Computed values

According to rSCAN, a nanosheet of SnPtSe<sub>4</sub> has an E<sub>vac</sub> − E<sub>CBM</sub> of 4.74 eV.
At the PBE+D3(BJ) level, Ga3Al3As5Sb (Cm) (+2% biaxial strain in the (001) plane, other dimensions held) shows a theoretical smallest valence-to-conduction band gap at the same k-point of 0.353 eV.
At the MACE-MPA-0 (machine-learned potential) level, PbSi<sub>3</sub>C<sub>4</sub> (P3m1, #156) (uniaxial strain ε = +1.5% along [11-20]) shows a lowest optical phonon frequency at Γ (imaginary shown as negative) of 88.61 1/cm.
At the PBEsol level, Li4SnSiP4 (Amm2) shows a maximum first-shell Li–neighbour separation r<sub>max</sub> of 2.494 Å.
According to r²SCAN, HfZrMo<sub>4</sub>N<sub>6</sub> (C2/m, #12) has a mean atomic volume of 10.9 Å^3/atom.
Measurements on SrTiO3 (Pm-3m) find an electron mass of 1.5 mₑ (a cyclotron mass, at a low temperature, by quantum oscillations, on electron-doped single crystals). At the PBEsol level, SrTiO<sub>3</sub> (strontium titanium trioxide) (P4mm, #99) ((001)-plane biaxial strain: +1.6%) shows an effective mass of electrons of 0.56 m0.
As measured, NiTi (Pm-3m) has a formation enthalpy of -67 kJ/mol (B2). At the PW91 level, NiTi austenite (remark: doubtful: it includes the strain energy of another functional's geometry) shows a formation energy from the elements of -0.35 eV per atom.
According to PBE, MgCuGe2O4 (Pm) has a mean atomic volume of 16.7 Å^3/atom.
According to LDA, KCrH<sub>3</sub> (Pm-3m, #221) (remark: without LO-TO splitting) has a top zone-centre optical mode of 1202 1/cm.
According to LDA, TaMoSe<sub>4</sub> (P-6m2, #187) has a density of states within about 0.2 eV of the Fermi energy of 0.442 states/eV per atom.
In experiments on unstrained MgF2 (rutile, P42/mnm), the electronic permittivity is 1.9. At the PBE+D3 level, rutile magnesium difluoride ((001)-plane biaxial strain: -0.8%) shows a direction-averaged optical dielectric constant of 2.008.
According to PBE, Mg<sub>2</sub>HgSn<sub>2</sub>S<sub>5</sub> (I4/mmm, #139) has a theoretical E<sub>g</sub> of 0.00 eV.
According to PBEsol, SrTiN<sub>2</sub> (P4/nmm, #129) (at 10 GPa) has a hole effective mass m<sub>h</sub>* harmonically averaged over directions of 0.296 m0.
According to PBEsol, PtCu3 (Pm-3m) has a bulk elastic modulus of 199 GPa.
According to PBE, Cu2ZnSnSe4 (I-42m) (+1.5% biaxial strain in the (001) plane) (remark: doubtful) has an average in-plane normal stress (+ tensile, − compressive) of 0.821 GPa.
As measured, Pt3Fe (Pm-3m) has a volume of 14.42 Å³/atom (diffraction). According to SCAN, L12 Pt3Fe (Pm-3m) (remark: not the ground state) has a mean atomic volume of 14.2 Å^3/atom.
Measurements on K (Im-3m) find a bulk modulus of 3.1 GPa (293 K). According to PBE, body-centered cubic elemental potassium has a bulk elastic modulus of 4 GPa.
According to PBE+D3(BJ), NbW<sub>3</sub>S<sub>3</sub>Se<sub>5</sub> (Cm, #8) (uniaxial strain ε = -0.5% along [001]) has a lattice parameter a of 25.59 Å, a cell length b of 3.271 Å, a unit cell dimension c of 5.628 Å, a theoretical density of 8.193 g/cm3, an average nearest-neighbour interatomic distance of 2.468 Å and a shortest S–neighbor distance in the first coordination shell of 2.408 Å.
At the PBE+D3(BJ) level, AgInCl4 (R-3m) shows a formation energy from the elements of -0.79 eV per atom.
As measured, Mg3Sb2 (P-3m1) has a shear modulus of 15.7 GPa (resonant ultrasound spectroscopy) and a Young's modulus of 41 GPa (approximate value). According to r²SCAN, Mg<sub>3</sub>Sb<sub>2</sub> (trimagnesium diantimonide) (P-3m1, #164) has a Hill shear modulus of 19.14 GPa, an E<sub>Hill</sub> of 50.43 GPa, an elastic tensor component C<sub>11</sub> of 81.89 GPa, an elastic tensor component C<sub>12</sub> of 39.91 GPa and an elastic tensor component C<sub>13</sub> of 21.42 GPa.
According to PET-OMat-S (machine-learned potential), Hf<sub>2</sub>Zr<sub>3</sub>In (P-6m2, #187) has a lowest optical phonon frequency at Γ (imaginary shown as negative) of 40.43 1/cm.
At the PET-OMat-S (machine-learned potential) level, GaB<sub>3</sub>SbAs<sub>3</sub> (R3m, #160) shows a formation energy from the elements of 0.20 eV per atom.
At the SCAN level, GeSiO<sub>4</sub> (I4<sub>1</sub>md, #109) shows a hole effective mass m<sub>h</sub>* harmonically averaged over directions of 1.310 m0.
At the r²SCAN level, GaBN<sub>2</sub> (P-4m2, #115) shows a bulk elastic modulus of 268 GPa.